crystal & space group & system & observed & method & remark & result \\
\hline
orthorhombic Ti4In & Immm & - & - & HSE06 & - & density of states within about 0.4 eV of the Fermi energy 0.626 states/eV per atom \\
monoclinic CaAu2Sn2 & P21/m & - & - & PET-OMat-S (machine-learned potential) & - & lowest optical phonon frequency at Γ (imaginary shown as negative) 21.18 cm⁻¹ \\
NbRhPb & F-43m & - & - & PET-OMat-S (machine-learned potential) & - & mean atomic volume 20.8 Å3/atom \\
monoclinic Cd2Ge2PAs3 & C2 & - & - & r2SCAN & without LO-TO splitting & highest-frequency Γ mode without LO–TO splitting 354 cm⁻¹ \\
monoclinic HfSnS2Se2 & Cm & -4.5% uniaxial strain along [001] & - & HSE06+D3(BJ) & doubtful & theoretical Eg^dir 0.888 eV \\
CoSb2-type IrN2 & - & +1.5% uniaxial strain along [100], other dimensions held & - & B3LYP+SOC & - & lowest optical phonon frequency at Γ (imaginary shown as negative) 171.1 cm⁻¹ \\
trigonal KGaO2 & P-3m1 & - & KGaO2 (Pbca): volume 15.07 Å³/atom (diffraction) & PET-MAD-S 1.6 (machine-learned potential) & - & mean atomic volume 12.2 Å3/atom \\
hexagonal Rh3Sn & P63/mmc & - & - & r2SCAN & - & mean atomic volume 15.1 Å3/atom \\
hexagonal Zr2In & P63/mmc & - & - & GAM & - & E_form -0.23 eV per atom \\
Rb2NaLuF6 & I4/m & - & - & r2SCAN & - & electron effective mass 0.50 mₑ \\
RhAg4 & I4/m & - & - & PET-OMat-S (machine-learned potential) & - & lowest optical phonon frequency at Γ (imaginary shown as negative) 101.8 cm⁻¹ \\
rhombohedral SrCdS2O8 & R-3 & - & - & r2SCAN+D4 & without LO-TO splitting & highest-frequency Γ mode without LO–TO splitting 1176 cm⁻¹ \\
monoclinic Y4Hf3ZrBi4 & C2/m & - & - & r2SCAN & without LO-TO splitting & highest-frequency Γ mode without LO–TO splitting 197 cm⁻¹ \\
cubic Ba2ZrPtO6 & Fm-3m & - & - & r2SCAN & - & lowest optical phonon frequency at Γ (imaginary shown as negative) 118.3 cm⁻¹; orientation-averaged phonon thermal conductivity at room temperature 9.043 W/m·K; mean κ_lat of the monoisotopic crystal at room temperature 9.115 W/m·K \\
triclinic N4IBr3Cl4 & P-1 & - & - & r2SCAN+D3(BJ) & - & mass density 2.739 g cm⁻³; ⟨dNN⟩ 1.978 Å; a-axis length 7.561 Å; unit-cell parameter b 7.594 Å; lattice constant c 7.839 Å; average distance d_avg from Br to the 2 nearest atoms 2.400 Å \\
orthorhombic Rh2In3Sn & Fmm2 & - & - & r2SCAN & - & bulk modulus K 102 GPa \\
MoWSe2Te2 & P-6m2 & - & - & rVV10+SOC & - & harmonic mean of the directional hole effective masses 0.978 mₑ \\
ScGaSe2Te & Imm2 & - & - & r2SCAN & - & mean atomic volume 26.3 Å3/atom \\
tetragonal TiNb2Sn & P42/mmc & - & - & HSE06 & - & theoretical band-gap energy 0.00 eV \\
Sr2CuO3 & Immm & -1% biaxial strain in the (010) plane & Sr2CuO3 (orthorhombic chain cuprate, Immm): a = 12.72, b = 3.904, c = 3.496 Å (powder X-ray diffraction, on the paper's own axes) & r2SCAN & - & a-axis length 3.475 Å; unit-cell parameter b 3.955 Å; lattice constant c 12.46 Å; mass density 5.561 g cm⁻³; ⟨dNN⟩ 2.116 Å; shortest bond length from Cu to its first coordination sphere 1.921 Å \\
cubic RuPtGa2 & Fm-3m & - & - & HSE06 & - & mean atomic volume 13.9 Å3/atom \\
2H-AgInO2 & P63/mmc & - & AgInO2 (R-3m): volume 14.63 Å³/atom (diffraction) & HSE06 & - & mean atomic volume 14.9 Å3/atom \\
cubic Ti3AlB & Pm-3m & - & - & RPA@r2SCAN & - & E_form -0.40 eV per atom \\
cubic HfCo2Ga & Fm-3m & - & - & PBEsol & without LO-TO splitting & highest-frequency Γ mode without LO–TO splitting 218 cm⁻¹ \\
trigonal MgZn5O6 & P-3m1 & at 12 GPa & - & mBEEF & - & theoretical Eg^dir 2.237 eV \\
orthorhombic Na2H2I3Br & Fmm2 & - & - & PBEsol & - & average ε∞ 3.990; isotropically averaged refractive index n(λ → ∞) 1.998 \\
orthorhombic WIr2 & Cmcm & - & - & HSE06 & doubtful: it includes the strain energy of another functional's geometry & E_form -0.34 eV per atom \\
beta-GaSe & P63/mmc & at 2 GPa & GaSe (P63/mmc) at ambient pressure: band gap 2.01 eV (295 K, photoluminescence peak) & PBEsol+D3(BJ) & - & theoretical band-gap energy 0.67 eV \\
tetragonal TiIrAg2 & P4/mmm & - & - & PET-OMat-S (machine-learned potential) & - & single-crystal elastic constant C44 54.55 GPa; VRH Poisson's ratio 0.349 \\
monoclinic Sn5GeAs6 & Cm & - & - & r2SCAN+rVV10 & doubtful: it includes the strain energy of another functional's geometry & E_mix (ref. GeAs and SnAs, both C2/m) 8.036 meV atom⁻¹ \\
trigonal ordered GaSe0.5S0.5 & P3m1 & - & - & r2SCAN+D4 & - & mean atomic volume 23.1 Å3/atom \\
VMoAs2 & P-3m1 & - & - & PBEsol & - & θD from the mean sound velocity 508.2 K \\